Electronic dielectric constant: theory against experiment

cubic ZrO2 (Fm-3m): expt.: 4.8 (cubic) | calculated: LDA 5.802; r2SCAN 5.32; PBEsol+U 5.865; PBEsol 5.848; HSE06 4.91; PBE 5.806; r2SCAN+D3(BJ) 5.309; r2SCAN shifted to the HSE06 gap 4.84
CsCl-type TlBr (Pm-3m): expt.: 5.4 (from n squared); 5.41 (CsCl type); 5.34 (290 K) | calculated: r2SCAN, on the r2SCAN+D4 structure 5.47; PBE 5.7; LDA 7.2; r2SCAN 5.67; revPBE 5.13; r2SCAN, on the r2SCAN+rVV10 structure 5.67; HSE06 5.14; PBEsol 6.63
β-GaS (P63/mmc): expt.: 6.7 (hexagonal, in the basal plane) | calculated: PBE 5.29; r2SCAN 5.86; r2SCAN+rVV10 with independent particles and r2SCAN+rVV10's gap, on the r2SCAN+rVV10 structure 6.62; HSE06 5.7; LDA 6.78; r2SCAN, on the r2SCAN+D4 structure 5.83; PBE0 4.89; PBEsol 6.2
monoclinic TlGaSe2 (C2/c): expt.: 7.84 (in the basal plane, 300 K, Wemple-DiDomenico fit to the visible and near-infrared index) | calculated: r2SCAN+rVV10 shifted to the HSE06 gap 7.56; r2SCAN 7.46
Aurivillius-phase SrBi2Ta2O9 (Cmc21): expt.: 5.3 | calculated: r2SCAN 5.18; r2SCAN shifted to the HSE06 gap 4.85; HSE06 4.79; HSE06, on the structure from r2SCAN 4.87
zinc-blende InSb: expt.: 15.68 (cubic); 15.7 (optical dielectric constant); 15.6 (cubic); 15.5 (single crystal, low-frequency limit of interband (electronic) response) | calculated: HSEsol 14; HSE06 14.5; HSE06+D3 13.1; HSE06, on the structure from r2SCAN+rVV10 14.08
α-Bi2Te3: expt.: 85 (in the basal plane) | calculated: r2SCAN+rVV10 shifted to the HSE06 gap 24.7; r2SCAN and r2SCAN+rVV10 24.2; r2SCAN+rVV10 with independent particles and HSE06's gap, on the r2SCAN+rVV10 structure 24.7; PBE 24.2; r2SCAN, on the r2SCAN+D4 structure 23; r2SCAN, on the r2SCAN+rVV10 structure 24.2; r2SCAN 22.88; HSE06+D3 30.7
CsCl-type CsBr (Pm-3m): expt.: 2.83; 2.78 (square of refractive index); 2.8; 2.87 | calculated: PBEsol 3.19; r2SCAN 2.864; r2SCANh 2.82; PBE0 2.8; HSE06 2.8; LDA 3.38; r2SCAN0 2.78; PBE 2.926